Simulation summary

Compound; Symmetry; System; experiment; Theory; Remark; Result
face-centered cubic gold; -; under biaxial strain of -1.5% in the (111) plane; -; DFT-r2SCAN; doubtful; elastic strain energy 1.973 meV atom⁻¹
orthorhombic SnAlFe14; Cmmm, no. 65; under biaxial strain of -1% in the (010) plane; -; DFT-r2SCAN; -; calculated E_gap 0.00 eV
CoFePdNi; P2/m; -; CoFePdNi (alloy, Fm-3m): saturation moment per atom = 1.453 μB (50 K, isothermal magnetization); DFT-r2SCAN; doubtful: the cell isn't fully relaxed; total magnetic moment per atom 1.53 μB per atom
cubic UCaBa2O6; Fm-3m, no. 225; -; -; r²SCAN0; -; calculated minimum vertical band gap 5.207 eV
orthorhombic dicobalt nitride; Pnnm, no. 58; -; -; DFT-r2SCAN; -; "density of states N(E) averaged over approximately E_F ± 0.4 eV 0.846 states/eV per atom; Voigt–Reuss–Hill shear modulus 93.78 GPa; E_Hill 252.5 GPa; Poisson's ratio (Hill) 0.346; polycrystalline longitudinal elastic wave velocity v_l 6.973 km s⁻¹; v_t (polycrystal) 3.380 km s⁻¹"
MgZrRhIn; F-43m; -; -; SevenNet-0 (machine-learned potential); without LO-TO splitting; ω_max(Γ) 252 1/cm
tetragonal Al3FeSc4; P4/mmm, no. 123; -; -; PET-OMat-S (machine-learned potential); -; "elastic modulus C44 71.86 GPa; Poisson's ratio (Hill) 0.255; polycrystalline longitudinal elastic wave velocity v_l 6.422 km s⁻¹; v_t (polycrystal) 3.681 km s⁻¹; elastic-constant Debye temperature T_D 461.4 K"
cubic Ni5CoO8; F-43m, no. 216; under biaxial strain of -1% in the (111) plane; -; CHGNet 0.3.0 (machine-learned potential); -; "elastic strain energy 1.027 meV atom⁻¹; average in-plane normal stress (+ tensile, − compressive) -1.645 GPa"
trigonal MoCsTeO6; P312, no. 149; -; -; MACE-MPA-0 (machine-learned potential); -; "elastic modulus C44 9.51 GPa; Poisson's ratio (Hill) 0.335; polycrystalline longitudinal elastic wave velocity v_l 4.132 km s⁻¹; v_t (polycrystal) 2.059 km s⁻¹; elastic-constant Debye temperature T_D 256.1 K"
cubic CmO2; Fm-3m, no. 225; under biaxial strain of -1% in the (111) plane; -; DFT-r2SCAN; -; "largest on-site spin moment 5.950 Bohr magnetons; elastic strain energy 1.761 meV atom⁻¹; average in-plane normal stress (+ tensile, − compressive) -2.081 GPa"
Pd4NiCuGa2; P4/mmm; -; -; DFT-HSE06; -; calculated E_gap 0.00 eV
gamma-palladium(II) chloride; -; -; -; optPBE-vdW; -; "Voigt–Reuss–Hill shear modulus 9.45 GPa; E_Hill 24.92 GPa; Poisson's ratio (Hill) 0.318"
rhombohedral WLi3O3H3; R3, no. 146; -; -; MACE-MPA-0 (machine-learned potential); -; "Voigt–Reuss–Hill shear modulus 20.65 GPa; E_Hill 54.61 GPa; elastic modulus C11 108.2 GPa; elastic modulus C12 38.78 GPa; elastic modulus C13 24.13 GPa; elastic modulus C33 79.37 GPa"
tetragonal W3CrTa4N4; I4mm, no. 107; under biaxial strain of -1.5% in the (001) plane; -; DFT-r2SCAN; -; ε_⊥ (normal to the (001) plane) 1.322 %
triclinic C7H7BrN2S; P-1, no. 2; under an applied pressure of 2 GPa; C7H7BrN2S (P-1) at ambient pressure: volume = 11.90 Å³/atom (100 K, diffraction); optPBE-vdW; -; V/N 10.7 A^3/atom
orthorhombic ytterbium(II) iodide; Pnnm, no. 58; +5.4% [001]/[100] shear strain; -; r²SCANh; 4f levels left out; calculated E_gap 4.70 eV
AuS; P21/c; -; -; DFT-HSE06; -; calculated E_gap 0.90 eV
Co5CuAl6; Cmmm; -; -; PBEsol+DMFT; -; calculated E_gap 0.00 eV
tetragonal YSrBaSbO6; I-4, no. 82; -; -; DFT-PBEsol; -; conduction-band effective mass 0.43 mₑ
trigonal Sn3ZrS7Te; P3m1, no. 156; +1.6% [1-100] uniaxial strain; -; DFT-HSE06; -; density of states N(E) averaged over approximately E_F ± 0.4 eV 0.109 states/eV per atom
CrAlF6; P4/mmm; P4/mmm order with 33% unlike pairs; -; HISS; -; total magnetic moment per atom 0.38 μB per atom
tetragonal Ni5Pt2Fe2Mn; P4/mmm, no. 123; +0.5% [100] uniaxial strain; -; DFT-PBEsol; -; total magnetic moment per atom 1.18 μB per atom
tetragonal FeMnGe2; P4/mmm, no. 123; ordering with P4/mmm symmetry, 67% of pairs unlike; -; PBEsol+DMFT; -; "largest persistent d-electron local moment in the paramagnet 0.662 Bohr magnetons; largest instantaneous d-electron local moment 2.007 Bohr magnetons; quasiparticle mass renormalization 1.610"
La2Li3AlGe4; P-4m2; -; -; PET-OMat-S (machine-learned potential); -; ΔE_f -0.63 eV/atom